When Al3Ca3LaO12Ta (space group #38) is calculated with vdW-DF-C09, the near-Fermi-level density of states (DOS, window half-width ≈ 0.4 eV) is 0.240 states/eV per atom.
When MnP-type GeNi (biaxially strained by +1% in the (001) plane) is calculated with PBE (remark: doubtful), the ΔE vs. the undeformed cell is 1.885 meV/atom.
We ran r2SCAN on Ba2AlTaO6 (space group P4/mmm) (on the lattice of Sr2AlTaO6) (remark: doubtful) and found that its conduction-band effective mass is 0.42 m₀.
When Cd2STe (space group #156) is calculated with HSEsol, the theoretical bandgap energy is 0.83 eV.
We ran SCAN on MnO6Sr2Ti (space group #123) (biaxially strained by +1.6% in the (001) plane) (remark: not the ground state) and found that its net magnetic moment μ is 0.30 μ_B/atom.
When Fe3Sn (space group P63/mmc) (spins alternating (0001) planes) is calculated with WC, the near-Fermi-level density of states (DOS, window half-width ≈ 0.2 eV) is 1.010 states/eV per atom and the maximum atom-resolved spin moment is 1.913 μ_B. As measured, Fe3Sn (P63/mmc) has an ordered moment of 2.2 μB (for Fe, saturation magnetisation).
When rock-salt PbS (biaxially strained by +2.25% in the (001) plane) is calculated with MS2, the cell volume per atom is 27.2 Å^3/atom. As measured, unstrained PbS (Fm-3m) has a volume of 25.98 Å³/atom (200 K, diffraction).
When a sheet of Se2V is calculated with r2SCAN, the spin polarization near the Fermi level is 10.79 %.
When Cl4MgZn (space group #12) (biaxially strained by -0.8% in the (100) plane) is calculated with PBE+D3(BJ), the unit cell dimension a is 11.97 Å, the lattice parameter b is 3.560 Å, the c is 6.161 Å, the density ρ is 2.971 g/cm^3, the average distance from each atom to its closest neighbor is 2.473 Å and the d_min(Cl–first shell) is 2.469 Å.
When Cl2SSr2 (space group #72) is calculated with LDA, the theoretical bandgap energy is 2.83 eV.
When GeSiCSn (space group P3m1) (+2.4% uniaxial strain along [0001]) is calculated with MACE-MPA-0 (machine-learned potential), the cell volume per atom is 18.9 Å^3/atom.
We ran MACE-MPA-0 (machine-learned potential) on AlGaIn2Se6 (space group #146) and found that its VRH shear modulus G is 14.39 GPa, its Young's modulus (Voigt–Reuss–Hill average) is 40.02 GPa, its elastic modulus C11 is 94.09 GPa, its elastic modulus C12 is 61.27 GPa, its elastic modulus C13 is 37.89 GPa and its elastic modulus C33 is 91.20 GPa.
We ran rev-vdW-DF2 on PbHfCO (space group P3m1) (at 3 GPa) and found that its volume change is -3.397 %.
When Li3CaMnP3 (space group R-3) is calculated with PBE, the net magnetic moment μ is 0.00 μ_B/atom.
When MnO2 (space group #102) (+3% biaxial strain parallel to (001), zero out-of-plane strain) is calculated with PET-OMat-S (machine-learned potential), the ΔE vs. the undeformed cell is 19.26 meV/atom and the average in-plane stress (tensile positive) is 9.520 GPa.
We ran r2SCAN on Cu7O4Tl (space group #10) (remark: doubtful) and found that its hole effective mass m_h* harmonically averaged over directions is 1.314 m₀.
We ran r2SCAN on BaMnSb2 (space group #139) (+1.5% uniaxial strain parallel to [110]) and found that its mean transverse strain ε_trans is -0.350 %.
When CaCdMg2Se4 (space group #8) is calculated with PW91 (remark: doubtful), the hole effective mass m_h* harmonically averaged over directions is 1.537 m₀.
When Au4Ge3Si3 (space group #187) is calculated with SevenNet-l3i5 (machine-learned potential), the min. optical phonon freq. at Γ (imag. as negative) is -98.77 cm⁻¹.
We ran PBE on Li16Nb2N8O (space group R-3) (-1.5% biaxial strain in the (11-20) plane) and found that its ΔE vs. the undeformed cell is 2.456 meV/atom and its average in-plane stress (tensile positive) is -2.689 GPa.
When AlLi (space group #187) is calculated with PBEsol, the near-Fermi-level density of states (DOS, window half-width ≈ 0.2 eV) is 0.277 states/eV per atom and the avg. Fermi velocity v_F is 9.324 10⁵ m/s.
When ZnHfO3 (space group R3c) is calculated with PW91, the theoretical bandgap energy is 3.65 eV.
When AsCl2NaSr2 (space group #187) is calculated with PBEsol, the density ρ is 3.297 g/cm^3, the average distance from each atom to its closest neighbor is 3.007 Å, the unit cell dimension a is 4.243 Å, the c is 11.11 Å and the mean bond length between the Na site and its 6 nearest neighbours is 3.007 Å.
When Al3As3Mn6Zr (space group #187) (biaxially strained by +3% in the (0001) plane) is calculated with PBEsol, the cell volume per atom is 14.4 Å^3/atom.